- rhombohedral WS₂: rev-vdW-DF2 calculated smallest direct gap 1.885 eV; vs measured: smallest direct gap = 2.06 eV (3R, 77 K, A exciton transition energy, exciton binding not added)
- Sb2STe2 (space group R3m), sheet, 3 layers: r2SCAN+rVV10 (remark: doubtful: the gap is so narrow that the bands may be crossed or inverted) calculated smallest direct gap 0.049 eV
- monoclinic BiSbSeTe₂ (space group Pm), 2D sheet, 1 layer: r2SCAN+D3(BJ) calculated smallest direct gap 1.059 eV
- rhombohedral SiGe (space group R3m): HSE06@PBE calculated smallest direct gap 1.035 eV
- trigonal SnO₂ (tin oxide) (space group P3₂21), (0001)-oriented surface, 10.4 Å film: HSE06 hybrid DFT calculated smallest direct gap 3.322 eV; vs measured: bulk SnO2 (rutile, P42/mnm): band gap = 3.8 eV (powder, UV-vis-NIR diffuse reflectance)
- monoclinic Zn₄S₃Se(010) surface (space group Cm), 3.8 Å film: DFT (PBEsol) calculated smallest direct gap 3.051 eV
- SrF2, (111) film, about 10 Å thick, with Cl for the outermost F: HSE06 hybrid DFT calculated smallest direct gap 6.918 eV
- zinc-blende ZnS(110) surface (space group F-43m), 11.4 Å film: GLLB-SC calculated smallest direct gap 4.164 eV; vs measured: bulk ZnS (sphalerite, F-43m): band gap = 3.6 eV
- hexagonal KCaCO₃F(11-20) surface (space group P-6m2), 12.9 Å film: HSE06@PBE calculated smallest direct gap 5.636 eV
- rhombohedral LiBiO₃ (lithium bismuth oxide) (space group R-3c): PBE0@PBE calculated smallest direct gap 2.420 eV; vs measured: LiBiO3 (Pccn): optical gap = 1.7 eV (diffuse reflectance)
- wurtzite AlAs(11-20) surface (space group P6₃mc), 6.0 Å film: DFT (PBEsol) calculated smallest direct gap 1.309 eV; vs measured: bulk AlAs (F-43m): smallest direct gap = 3.0 eV (298 K)
- trigonal In₂PAs(11-20) surface (space group P3m1), 8.4 Å film: PBE0@PBE calculated smallest direct gap 2.563 eV
- rhombohedral BiSbSe₃ (space group R3m), 2D sheet, 2 layers: PBE+D3(BJ) calculated smallest direct gap 0.417 eV
- wurtzite CdS(11-20) surface (space group P6₃mc), 8.4 Å film: DFT (PBE) calculated smallest direct gap 1.847 eV; vs measured: bulk CdS (P63mc): band gap = 2.4 eV (bulk)
- In3GaAlSb5 (space group R3m), (11-20) surface, 9.0 Å film: r2SCAN meta-GGA calculated smallest direct gap 1.203 eV
- rutile (TiO₂), (001)-oriented surface, 4.4 Å film: DFT (PBEsol) calculated smallest direct gap 1.525 eV; vs measured: bulk TiO2 (rutile, P42/mnm): smallest direct gap = 3.2 eV
- monoclinic BiSb₃Se₂Te₄(010) surface (space group Cm), 4.2 Å film: HSE06@PBE calculated smallest direct gap 1.919 eV
- trigonal InGaSe₂ (indium gallium selenide) (space group P-3m1), 2D sheet, 4 layers: PBE0@PBE calculated smallest direct gap 1.916 eV
- trigonal InAlSb₂ (indium aluminum antimonide) (space group P3m1), (11-20)-oriented surface, 6.7 Å film: HSE06@PBE calculated smallest direct gap 1.475 eV
- B1 PbSe: r2SCAN+rVV10 calculated smallest direct gap 0.637 eV; vs measured: smallest direct gap = 0.29 eV (rocksalt, 300 K)
- monoclinic W₂MoS₃Se₃ (space group Cm), 2D sheet, 2 layers: HSE06 hybrid DFT calculated smallest direct gap 2.165 eV
- trigonal PbAl₂HfO₆ (lead aluminum hafnium oxide) (space group P-3m1), (11-20)-oriented surface, 5.2 Å film: HSE06 hybrid DFT calculated smallest direct gap 3.115 eV
- CoSbS (space group P213), (001) surface, 5.8 Å film: LAK (remark: doubtful: the gap is so narrow that the bands may be crossed or inverted) calculated smallest direct gap 0.099 eV; vs measured: bulk CoSbS (pararammelsbergite type, Pbca): band gap = 0.5 eV (thermal gap, from data above 600 K, resistivity vs temperature)
- trigonal GaAlNP(11-20) surface (space group P3m1), 6.9 Å film: HSE06 hybrid DFT calculated smallest direct gap 2.390 eV
- cotunnite-type CaH2 (space group Pnma), (100) surface, 5.9 Å film: HSE06@PBE calculated smallest direct gap 4.424 eV
- α-quartz GeO₂(0001) surface, 11.4 Å film: SCAN calculated smallest direct gap 4.331 eV; vs measured: bulk GeO2 (hexagonal, quartz type, P3121): band gap = 6.6 eV
- monoclinic AlCl₃ (aluminum chloride) (space group C2/m), 2D sheet, 3 layers: PBE0@PBE calculated smallest direct gap 7.613 eV
- rhombohedral Ga₂TeSe (space group R3m), 2D sheet, 1 layer: HSE06@PBE calculated smallest direct gap 1.928 eV; vs measured: GaTe0.5Se0.5 (alloy, monoclinic, C2/m): band gap = 1.8 eV (nanostructure, photoluminescence)
- trigonal MoSSe (space group P3m1), 2D sheet, 1 layer: r2SCAN+rVV10 calculated smallest direct gap 1.698 eV
- wurtzite AlSb (space group P63mc): LAK calculated smallest direct gap 1.558 eV; vs measured: AlSb (zincblende, F-43m): smallest direct gap = 2.22 eV (298 K, electroreflectance)
- trigonal AsI₃ (space group P-31m), 2D sheet, 2 layers: PBE+D3(BJ) calculated smallest direct gap 2.140 eV
- tetragonal SnS₂ (tin sulfide) (space group I-42d): DFT (PBE) calculated smallest direct gap 1.821 eV; vs measured: SnS2 (CdI2 type, P-3m1): smallest direct gap = 2.88 eV (single crystal, forbidden direct transitions, optical absorption)